Calculated properties

| Compound | Space group | System | Theory | Remark | Result | expt. |
|---|---|---|---|---|---|---|
| orthorhombic Ni2GeSi | Pmc21, No. 26 | - | PET-OMat-S (machine-learned potential) | - | K0 148 GPa | - |
| trigonal Ge2SbBiS5 | P3m1, No. 156 | 2D sheet, 1-layer | HSE06@PBE | doubtful | conduction band minimum below the vacuum level 4.91 eV | - |
| monoclinic TaNbN2 | Pc, No. 7 | - | PBE | - | average distance from Nb to its 6 nearest neighbors 2.241 Å; average distance from Ta to its 6 nearest neighbors 2.237 Å | - |
| trigonal Zn2SSe (11-20) | P3m1, No. 156 | thickness t = 7.8 Å | PBE+D3 | - | ionisation energy 5.98 eV | - |
| orthorhombic Cu2SO4 | Fddd, No. 70 | 2D sheet, 1-layer | vdW-DF2 | - | CBM effective mass 0.76 m_0 | - |
| tetragonal BiCuSeO (100) | P4/nmm, No. 129 | thickness t = 4.0 Å | PBEsol | - | conduction band minimum below the vacuum level 3.43 eV | - |
| tetragonal Pt3Al | P4/mbm, No. 127 | Zn incorporated on the Pt sublattice (ZnPt) (site 1 of 3), with 8.33% zinc | r2SCAN | - | a 5.448 Å; unit-cell edge length c 7.912 Å; volumetric strain based on volume per atom -0.616 % | - |
| trigonal Ge5Si | P3m1, No. 156 | In incorporated on the Si sublattice (InSi), 1 out of 4 | PBEsol | - | substitutional energy 0.68 eV | - |
| L11 NiCu | R-3m | (10-10) surface, 3.6 Å film | PBEsol | - | electron work function 4.91 eV | - |
| cubic Ag5W3 | Im-3m, No. 229 | - | PBE | - | E_f 1.05 eV per atom | - |
| FeB-type TiB (001) | - | thickness t = 4.5 Å | PBEsol | - | E_surf 3.32 J m-2 | - |
| As | Cmce | - | rev-vdW-DF2 | - | DOS near EF (about ±0.2 eV) 0.070 states/eV per atom | - |
| CdScInSe4 | P222 | - | PBE | - | polycrystalline longitudinal sound velocity 3.008 km/s; polycrystalline transverse sound velocity 1.561 km/s; elastic Debye temperature θD 166.6 K | - |
| Al3PAs2 | P3m1 | (11-20) surface, 4.0 Å film | PBE+D3 | doubtful: it includes the strain energy of another functional's geometry | E_surf 0.76 J m-2 | - |
| beta-GaSe | - | 2D sheet, 2-layer stack | HSE06@PBE | - | ionisation energy 5.88 eV | GaSe (phase not stated): ionisation energy = 5.4 eV |
| NaI | Fm-3m | - | r2SCAN | - | a 6.462 Å; theoretical density 3.690 g/cm^3; average nearest-neighbor distance 3.231 Å; average distance from Na to its 6 nearest neighbors 3.231 Å | a = 6.473 Å (fcc, 298 K), density = 3.67 g/cm³ (nominal density) |
| tetragonal LaIrSi3 | I4mm, No. 107 | neutral Si vacancy (VSi) (4-fold site), 25-atom supercell | PBEsol | - | DOS near EF (about ±0.4 eV) 0.360 states/eV per atom | - |
| orthorhombic W2CoB2 (100) | Immm, No. 71 | thickness t = 6.3 Å | PBEsol | - | electron work function 4.78 eV | - |
| cubic CoCuAl | F-43m, No. 216 | - | r2SCAN | - | a 5.541 Å | - |
| Al4TaNb3O16 | Immm | neutral Al vacancy (site 2 of 2), 24-atom cell | PBEsol | doubtful: the moment doesn't fit the electron count, so bands are partly filled on this k-mesh | total magnetic moment per cell 2.656 μB; highest spin magnetic moment among all atomic sites 0.356 μB | - |
| trigonal CdSnSb2 | P3m1, No. 156 | - | LDA | - | DOS near EF (about ±0.2 eV) 0.274 states/eV per atom; Fermi velocity averaged over the Fermi surface 3.589 10⁵ m/s | - |
| monoclinic TiSnS2Se2 | P2/m, No. 10 | 2D sheet, 2-layer stack | PBE+D3(BJ) | - | electron work function 5.83 eV | - |
| bct C | I4/mmm, No. 139 | - | PET-MAD-S 1.6+D3(BJ) (machine-learned potential) | - | cell volume per atom 5.9 Å^3/atom | C (Fd-3m): volume = 5.67 Å³/atom (313 K, diffraction) |
| α-PbO2-type SnO2 (001) | - | thickness t = 10.5 Å | PBE | doubtful: it includes the strain energy of another functional's geometry | E_surf 1.37 J m-2 | - |
| tetragonal WAl4 | I4/m, No. 87 | vanadium incorporated on the W sublattice, 1 out of 5 | PBE | - | substitutional energy -0.18 eV | - |
| Al5BN6 | P-62m | - | optB86b-vdW | doubtful: it includes the strain energy of another functional's geometry | energy relative to the composition-weighted average of BN and AlN in their P-6m2 forms 130.4 meV atom⁻¹ | - |
| Mg3F2Br4 | I4/mmm | Se substituting for Br, 1 in 16 | PBEsol | - | a 7.726 Å; unit-cell edge length c 7.533 Å; mean distance between the dopant and its 3 nearest neighbours 2.679 Å; volumetric strain based on volume per atom -0.097 % | - |
| BN | P-6m2 | sheet, 1 layer | r2SCAN+rVV10 | - | E_f -1.35 eV per atom | - |
| orthorhombic InBr (010) | Cmcm, No. 63 | thickness t = 12.1 Å | PBEsol | - | E_surf 0.13 J m-2 | - |
| alpha-AgCuPO4 | - | neutral Ag vacancy (VAg), 28 atoms per supercell, pure elements as reference | PBEsol | - | E_form 0.55 eV | - |
| tetragonal NbH | I4/mmm, No. 139 | Sb incorporated on the Nb sublattice (SbNb), 1 out of 16 | r2SCAN | - | substitutional energy 1.46 eV | - |
| trigonal W4Se7Te | P3m1, No. 156 | Sb incorporated on the Se sublattice (SbSe) (site 2 of 7), 1 out of 28 | PBE+D3(BJ) | - | substitutional energy 2.04 eV | - |